B4 MgSe, +2% biaxial strain in the (0001) plane | PET-MAD-S 1.6 (machine-learned potential) | volume per atom 26.9 Å^3/atom
Ag$_2$VPO$_6$ [C2/m], at 8 GPa | PBEsol | volume per atom 11.0 Å^3/atom [experimental value: Ag2VPO6 (C2/m) at ambient pressure: volume = 12.33 Å³/atom (diffraction)]
ZnWO$_4$ [P2/c] | r2SCAN | volume per atom 11.0 Å^3/atom [experimental value: volume = 11.03 Å³/atom (diffraction)]
fluorite-type PtAl2 [Fm-3m] | EAM (force field) | volume per atom 16.9 Å^3/atom [experimental value: volume = 17.20 Å³/atom (diffraction)]
SrB$_2$PtO$_6$ [R$\bar{3}$], at 6 GPa | r2SCAN | volume per atom 11.0 Å^3/atom
AuBiOTe [Cmme], at 1.5 GPa | HSE06 | volume per atom 21.3 Å^3/atom
Nb$_4$W$_5$ [P$\bar{3}$m1] | LDA | volume per atom 16.0 Å^3/atom
HfTiSi2S8 [I-4m2], -0.75% uniaxial strain along [100] | rev-vdW-DF2 | volume per atom 19.9 Å^3/atom